Calculated properties

HgCr2S4 (space group Fd-3m) by PBE+D3 (remark: D3 may have made this false; without LO-TO splitting) → ω_max(Γ) 380 1/cm
1T-VSe2 (space group P-3m1) by revPBE+D3 → bulk modulus 58 GPa [observed: bulk modulus 46.5 GPa (1T trigonal, 300 K, high-pressure powder x-ray diffraction)]
antifluorite Rb₂S by optB86b-vdW → formation energy from the elements -1.11 eV atom⁻¹ [observed: formation enthalpy -1.25 eV/atom (298 K)]
YNaTe₄O₁₀ (space group P4₂/nbc) by PBEsol → formation energy from the elements -1.63 eV atom⁻¹
rutile (TiO₂) by optB88-vdW → elastic constant C33 481 GPa, elastic constant C44 119 GPa, elastic constant C66 222 GPa [observed: C33 484 GPa (single crystal, 300 K), C44 125 GPa (rutile, single crystal, 293 K), C66 194 GPa (rutile, single crystal, 293 K)]
monoclinic CuF2 (space group P21/c) by r2SCAN+D4 (remark: in its own antiferromagnetic order) → magnetic moment 0.00 μ_B/atom
n = 2 Ruddlesden–Popper Ti₂Sr₃O₇ by optB86b-vdW → formation energy from the elements -3.34 eV atom⁻¹
D03-ordered AlFe₃ by rev-vdW-DF2 → cell volume per atom 11.6 Å³ per atom